DFT results

Crystal  Symmetry  Case  Theory  Remark  Result  experiment
O6Si2Sn  C2, No. 5  -  DFT (PBE)  -  atomic volume 15 Å^3/atom  -
Cu2O  Pn-3m  (111) surface, 12.1 Å film  DFT-LDA  -  ionization potential 5.1 eV  ionisation energy = 5.62 eV (cuprite, simple cubic, (111) face, 300 K, photoemission with 6 eV laser light)
half-Heusler MnCoSb  F-43m  Ni substituting for Co, 1 in 8  DFT (PBEsol)  doubtful: it includes the strain energy of another functional's geometry  substitution energy -0.3 eV  -
Al2SeTe  -  arsenic replacing tellurium (site 3 of 3) in a sheet, 11.1% As  DFT (PBE)  -  total spin magnetic moment of the cell 1 Bohr magnetons; largest on-site spin moment 0.213 Bohr magnetons  -